First-principles data

Within r2SCAN, Mg3ZrIr4 (P4/mmm, No. 123) (on the lattice of Mg3TaIr4) is found to have a phonon resistivity ρph perpendicular to c at T = 300 K of 4.396 μΩ-cm, a c-axis ρe-ph at 300 K of 3.700 μΩ-cm, a dimensionless electron–phonon coupling λel-ph of 0.146 and an electronic mean free path ℓ at 300 K of 28.19 nm.
Within r2SCAN, ScAlSi (I41md, No. 109) (remark: doubtful) is found to have a phonon resistivity ρph perpendicular to c at T = 300 K of 35.35 μΩ-cm, a c-axis ρe-ph at 300 K of 36.41 μΩ-cm, a dimensionless electron–phonon coupling λel-ph of 0.113 and an electronic mean free path ℓ at 300 K of 19.32 nm.
Zr5MoC2N4 (P-6m2, No. 187) was studied in r2SCAN, where its phonon resistivity ρph perpendicular to c at T = 300 K equals 40.24 μΩ-cm, its c-axis ρe-ph at 300 K equals 92.17 μΩ-cm, its dimensionless electron–phonon coupling λel-ph equals 0.503 and its electronic mean free path ℓ at 300 K equals 4.524 nm.
La2CdAl7 (P4mm, No. 99) was studied in r2SCAN, where its phonon resistivity ρph perpendicular to c at T = 300 K equals 33.79 μΩ-cm, its c-axis ρe-ph at 300 K equals 42.61 μΩ-cm, its dimensionless electron–phonon coupling λel-ph equals 0.472 and its electronic mean free path ℓ at 300 K equals 5.290 nm.
Ti3InGa2 (P4/mmm, No. 123) was studied in r2SCAN, where its phonon resistivity ρph perpendicular to c at T = 300 K equals 12.11 μΩ-cm, its c-axis ρe-ph at 300 K equals 55.28 μΩ-cm, its dimensionless electron–phonon coupling λel-ph equals 0.247 and its electronic mean free path ℓ at 300 K equals 8.120 nm.
Within r2SCAN, ZrW2Mo2C5 (P3m1, No. 156) is found to have a phonon resistivity ρph perpendicular to c at T = 300 K of 24.14 μΩ-cm, a c-axis ρe-ph at 300 K of 92.75 μΩ-cm, a dimensionless electron–phonon coupling λel-ph of 0.576 and an electronic mean free path ℓ at 300 K of 7.651 nm.
TiV2WN4 (P3m1, No. 156) (on the lattice of TiTa2WN4) was studied in PBEsol (remark: doubtful), where its phonon resistivity ρph perpendicular to c at T = 300 K equals 37.13 μΩ-cm, its c-axis ρe-ph at 300 K equals 3143 μΩ-cm, its dimensionless electron–phonon coupling λel-ph equals 0.182 and its electronic mean free path ℓ at 300 K equals 6.367 nm.
In experiments on unstrained W (Im-3m), the resistivity is 5.5 μΩ cm (bulk value), the resistivity is 5.65 μΩ cm (bulk) and the electron–phonon coupling constant is 0.28 (bulk value). W (Im-3m) (+1% uniaxial strain along [111]) was studied in r2SCAN, where its phonon resistivity ρph perpendicular to c at T = 300 K equals 5.056 μΩ-cm, its c-axis ρe-ph at 300 K equals 5.149 μΩ-cm, its dimensionless electron–phonon coupling λel-ph equals 0.256 and its electronic mean free path ℓ at 300 K equals 19.32 nm.
Within r2SCAN, Sc2TiAlN (P4/mmm, No. 123) is found to have a phonon resistivity ρph perpendicular to c at T = 300 K of 34.55 μΩ-cm, a c-axis ρe-ph at 300 K of 36.30 μΩ-cm, a dimensionless electron–phonon coupling λel-ph of 0.411 and an electronic mean free path ℓ at 300 K of 4.047 nm.
Within r2SCAN, LuCo3B2 (P6/mmm) is found to have a phonon resistivity ρph perpendicular to c at T = 300 K of 59.63 μΩ-cm, a c-axis ρe-ph at 300 K of 6.564 μΩ-cm, a dimensionless electron–phonon coupling λel-ph of 0.308 and an electronic mean free path ℓ at 300 K of 7.144 nm.
Within r2SCAN, RhRu2Al3 (P4/mmm, No. 123) is found to have a phonon resistivity ρph perpendicular to c at T = 300 K of 8.053 μΩ-cm, a c-axis ρe-ph at 300 K of 9.406 μΩ-cm, a dimensionless electron–phonon coupling λel-ph of 0.309 and an electronic mean free path ℓ at 300 K of 11.18 nm.
Hf3N2 (R3m, No. 160) was studied in PBEsol, where its phonon resistivity ρph perpendicular to c at T = 300 K equals 95.48 μΩ-cm, its c-axis ρe-ph at 300 K equals 78.97 μΩ-cm, its dimensionless electron–phonon coupling λel-ph equals 0.802 and its electronic mean free path ℓ at 300 K equals 2.742 nm.
LaSiAl3 (I4mm, No. 107) (on the lattice of LaGaAl3) was studied in r2SCAN, where its phonon resistivity ρph perpendicular to c at T = 300 K equals 32.28 μΩ-cm, its c-axis ρe-ph at 300 K equals 23.15 μΩ-cm, its dimensionless electron–phonon coupling λel-ph equals 0.590 and its electronic mean free path ℓ at 300 K equals 6.425 nm.
In the lab, Ru (P63/mmc) shows an electron–phonon coupling constant of 0.38 (by McMillan's formula). In the lab, Ru (hexagonal, P63/mmc) shows a resistivity of 7.3 μΩ cm (single crystal, in the basal plane, 298 K) and a resistivity of 5.7 μΩ cm (single crystal, along c, 298 K). ruthenium (R-3m, No. 166) was studied in PBEsol, where its phonon resistivity ρph perpendicular to c at T = 300 K equals 8.594 μΩ-cm, its c-axis ρe-ph at 300 K equals 18.51 μΩ-cm, its dimensionless electron–phonon coupling λel-ph equals 0.554 and its electronic mean free path ℓ at 300 K equals 6.407 nm.
Within r2SCAN, TiRuPt (P63/mmc, No. 194) is found to have a phonon resistivity ρph perpendicular to c at T = 300 K of 44.56 μΩ-cm, a c-axis ρe-ph at 300 K of 22.83 μΩ-cm, a dimensionless electron–phonon coupling λel-ph of 0.512 and an electronic mean free path ℓ at 300 K of 4.639 nm.
BaSrCa2Cu (P4/mmm) was studied in r2SCAN, where its phonon resistivity ρph perpendicular to c at T = 300 K equals 42.68 μΩ-cm, its c-axis ρe-ph at 300 K equals 48.36 μΩ-cm, its dimensionless electron–phonon coupling λel-ph equals 0.236 and its electronic mean free path ℓ at 300 K equals 6.951 nm.
Within PBEsol, Pt3Cu (I4/mmm) is found to have a phonon resistivity ρph perpendicular to c at T = 300 K of 18.05 μΩ-cm, a c-axis ρe-ph at 300 K of 27.28 μΩ-cm, a dimensionless electron–phonon coupling λel-ph of 0.456 and an electronic mean free path ℓ at 300 K of 5.534 nm.
When LaNi2P2 (I4/mmm) at ambient pressure is measured, the resistivity is 152 μΩ cm (polycrystal, 300 K, four-probe ac). Within PBEsol, LaNi2P2 (I4/mmm) (at 7.5 GPa) is found to have a phonon resistivity ρph perpendicular to c at T = 300 K of 23.09 μΩ-cm, a c-axis ρe-ph at 300 K of 13.70 μΩ-cm, a dimensionless electron–phonon coupling λel-ph of 0.292 and an electronic mean free path ℓ at 300 K of 9.238 nm.
ScHfN (P3m1, No. 156) was studied in r2SCAN, where its phonon resistivity ρph perpendicular to c at T = 300 K equals 44.99 μΩ-cm, its c-axis ρe-ph at 300 K equals 69.28 μΩ-cm, its dimensionless electron–phonon coupling λel-ph equals 0.676 and its electronic mean free path ℓ at 300 K equals 3.424 nm.
ZrNi2Si2 (I4/mmm) was studied in r2SCAN, where its phonon resistivity ρph perpendicular to c at T = 300 K equals 16.02 μΩ-cm, its c-axis ρe-ph at 300 K equals 8.680 μΩ-cm, its dimensionless electron–phonon coupling λel-ph equals 0.299 and its electronic mean free path ℓ at 300 K equals 8.539 nm.
MoPtZn (P4mm, No. 99) was studied in r2SCAN (remark: doubtful), where its phonon resistivity ρph perpendicular to c at T = 300 K equals 35.83 μΩ-cm, its c-axis ρe-ph at 300 K equals 43.43 μΩ-cm, its dimensionless electron–phonon coupling λel-ph equals 1.174 and its electronic mean free path ℓ at 300 K equals 5.447 nm.
Within r2SCAN, VPdAl2 (P4/mmm, No. 123) is found to have a phonon resistivity ρph perpendicular to c at T = 300 K of 14.92 μΩ-cm, a c-axis ρe-ph at 300 K of 14.66 μΩ-cm, a dimensionless electron–phonon coupling λel-ph of 0.225 and an electronic mean free path ℓ at 300 K of 8.486 nm.
When WP (Pnma) is measured, the electron–phonon coupling constant is 0.453 (single crystal, by McMillan's formula, McMillan formula). When WP (orthorhombic MnP-type (B31), Pnma) is measured, the resistivity is 40 μΩ cm (single crystal, 295 K, four-probe resistivity). Within PBEsol, tungsten phosphide (P63/mmc, No. 194) (started as NiAs type) is found to have a phonon resistivity ρph perpendicular to c at T = 300 K of 24.13 μΩ-cm, a c-axis ρe-ph at 300 K of 10.94 μΩ-cm, a dimensionless electron–phonon coupling λel-ph of 0.537 and an electronic mean free path ℓ at 300 K of 6.150 nm.
ZrPtGe2 (P4/nmm) was studied in r2SCAN, where its phonon resistivity ρph perpendicular to c at T = 300 K equals 32.24 μΩ-cm, its c-axis ρe-ph at 300 K equals 61.82 μΩ-cm, its dimensionless electron–phonon coupling λel-ph equals 0.702 and its electronic mean free path ℓ at 300 K equals 4.353 nm.